Calculations on tetragonal AlCd2Ca3 in P4/mmm, tetragonal with BEEF-vdW yield a calculated E_gap of 0.00 eV. With GAM, we obtain for MgHg2ZnSe4 in R3m (+2.4% uniaxial strain along [0001]) a calculated E_gap of 0.00 eV. With vdW-DF-C09, we obtain for rhombohedral LaH2I in R-3m, rhombohedral a calculated E_gap of 2.05 eV. Calculations on monoclinic Cu2SiS3 (shear strain of +3.6% between the [010] and [100] directions) with hybrid DFT (HSE06) yield a calculated E_gap of 2.50 eV. In the lab, unstrained Cu2SiS3 (Cc) shows a band gap of 2.56 eV (powder). Calculations on PdTe5 in P2/m (+5.4% shear strain between [100] and [010]) with BEEF-vdW yield a calculated E_gap of 0.00 eV. With WC, we obtain for trigonal Li2CaBaP2 in P-3m1, trigonal a calculated E_gap of 0.67 eV. With hybrid DFT (HSE06), we obtain for CrB-type TaB a calculated E_gap of 0.00 eV. As measured, it has a band gap of 0 eV (a metal, no gap). With evGW@r2SCAN, we obtain for 3R-InCuO2 a calculated E_gap of 2.11 eV. With hybrid DFT (HSE06), we obtain for tetragonal PdFeScZr in I4/mmm, tetragonal a calculated E_gap of 0.00 eV. With hybrid DFT (HSE06), we obtain for monoclinic Y4AsSbBi2 in P2/m, monoclinic (lattice parameters set to Sc4AsSbBi2 values) a calculated E_gap of 0.00 eV. Calculations on cubic PbZr3Ca4O12 in Im-3m, cubic with GW (G0W0@HSE06) yield a calculated E_gap of 4.80 eV. Calculations on hexagonal LiIBr2 in P63/mmc, hexagonal (under uniaxial strain of -1% in the [1-100] direction) with DFT (PBEsol) yield a calculated E_gap of 0.57 eV. With B3LYP, we obtain for tetragonal PbB2Se4 in I422, tetragonal a calculated E_gap of 3.02 eV. Calculations on monoclinic VNbCaO6 in Cm, monoclinic with DD-RSH-CAM yield a calculated E_gap of 5.26 eV. Calculations on orthorhombic GaCl in Cmcm, orthorhombic (under uniaxial strain of +1.6% in the [001] direction) with DFT-LDA (remark: doubtful: it relaxed to a cell whose proportions differ from the given one's by over 8%) yield a calculated E_gap of 0.14 eV. Calculations on triclinic AuRbSe2O8 in P-1, triclinic with hybrid DFT (HSE06) yield a calculated E_gap of 3.74 eV. Calculations on VMnIn2 in F-43m with r2SCAN+SOC yield a calculated E_gap of 0.00 eV. Calculations on tetragonal Ca2SrNAs in P4/mmm, tetragonal with DFT (PBEsol) yield a calculated E_gap of 0.23 eV. With DD-r2SCANH, we obtain for Ca2ZnTe2S in Immm a calculated E_gap of 1.74 eV. With HSEsol, we obtain for rhombohedral ZnK2Cs2P2 in R-3m, rhombohedral (ε_biax = +1.5% in the (11-20) plane) a calculated E_gap of 1.46 eV. With EV93, we obtain for zinc blende SnC a calculated E_gap of 0.95 eV. Calculations on orthorhombic AgIrRu2 in Pmmm, orthorhombic with hybrid DFT (HSE06) yield a calculated E_gap of 0.00 eV. Calculations on monoclinic BiSI in P21/m, monoclinic (lattice parameters set to BiSBr values) with HSE06+D3 yield a calculated E_gap of 2.06 eV. In the lab, unstrained BiSI (Pnma) shows a band gap of 1.56 eV (experimental value quoted from Springer Materials). With revM11, we obtain for cubic Y2BaO4 in Fd-3m, cubic a calculated E_gap of 9.86 eV. Calculations on monoclinic V2CaO6 in C2/m, monoclinic (ε_biax = -1.5% in the (001) plane) with hybrid DFT (HSE06) yield a calculated E_gap of 4.53 eV. Calculations on triclinic Cu2BaGeS3Se in P1, triclinic with hybrid DFT (HSE06) yield a calculated E_gap of 1.89 eV. With N12, we obtain for tetragonal Ga2AgLiSe4 in I-4, tetragonal a calculated E_gap of 1.35 eV. When Li0.5Ag0.5GaSe2 (alloy, I-42d) is measured, the band gap is 2.2 eV. Calculations on cubic CoRuSc2 in Fm-3m, cubic with MS2 yield a calculated E_gap of 0.00 eV. With hybrid DFT (HSE06), we obtain for Pt2CuZn in P4/mmm a calculated E_gap of 0.00 eV. With DFT (PBEsol), we obtain for In4BP2As3 in R3m a calculated E_gap of 0.00 eV. Calculations on TiTaCu in P4/nmm with HISS yield a calculated E_gap of 0.00 eV. With HISS, we obtain for chalcopyrite ZnSiN2 a calculated E_gap of 5.30 eV.